Calculated properties

Gd2Fe3Ni7 (No. 12) by r2SCAN -> bulk modulus 145 GPa
LiLa2VO6 (No. 2) by r2SCAN -> bulk modulus 103 GPa
LiBeN (P4/nmm) by r2SCAN+rVV10 -> bulk modulus 135 GPa
Ba3Cu26O16 (No. 21) by r2SCAN+U -> bulk modulus 79 GPa
Sc3C4 (No. 85) by r2SCAN -> bulk modulus 141 GPa [experimental value: Sc3C4 (P4/mnc): bulk modulus 144 GPa]
Ba2Ni2Cu (No. 64) by r2SCAN -> bulk modulus 38 GPa
C14 SrMg2 (P63/mmc) by r2SCAN -> bulk modulus 27 GPa
Sr2Rh3Ir2B4 (No. 69) by r2SCAN -> bulk modulus 173 GPa
HfMo3O8 (P3m1) by r2SCAN -> bulk modulus 205 GPa
ordered Hf0.25Zr0.75O2 (No. 1) by r2SCAN -> bulk modulus 210 GPa
TeI2 (No. 58) by r2SCAN -> bulk modulus 9 GPa
Y5Th3B20 (No. 1) by r2SCAN -> bulk modulus 139 GPa
LiGaGe2N4 (I-42m) by r2SCAN+rVV10 -> bulk modulus 175 GPa
TlIn2P3S12 (C2) by r2SCAN+rVV10 -> bulk modulus 26 GPa
CdZnSe2 (P-4m2) by r2SCAN -> bulk modulus 58 GPa
Ba2PbGe2 (No. 127) by r2SCAN -> bulk modulus 35 GPa
Re2OsIr (No. 187) by r2SCAN -> bulk modulus 406 GPa
BaIrF6 (R-3) by r2SCAN -> bulk modulus 43 GPa
Mg2PbN (R-3m) by r2SCAN -> bulk modulus 69 GPa
Ac4Si3 (No. 220) by r2SCAN -> bulk modulus 45 GPa
TaC (No. 194) by r2SCAN -> bulk modulus 333 GPa [experimental value: TaC (Fm-3m): bulk modulus 330 GPa]
PbBi3Sb6 (No. 160) by r2SCAN+rVV10 -> bulk modulus 36 GPa
CaPrSe2 (No. 123) by r2SCAN -> bulk modulus 65 GPa
Zn4Ta2O9 (No. 165) by r2SCAN -> bulk modulus 178 GPa
CaGa2Si2As2 (No. 164) by r2SCAN+rVV10 -> bulk modulus 73 GPa
HgZnS2 (R3m) by r2SCAN+rVV10 -> bulk modulus 69 GPa
L10-ordered MnGa by r2SCAN -> bulk modulus 100 GPa
CuZn2AlTe4 (No. 121) by r2SCAN+rVV10 -> bulk modulus 55 GPa
YWN3 (No. 15) by r2SCAN -> bulk modulus 72 GPa
In2ZrSe3 (No. 11) by r2SCAN+rVV10 -> bulk modulus 24 GPa
CaNi2O4 (No. 13) by r2SCAN -> bulk modulus 127 GPa
Sc3Se4 (Cmmm) by r2SCAN+rVV10 -> bulk modulus 69 GPa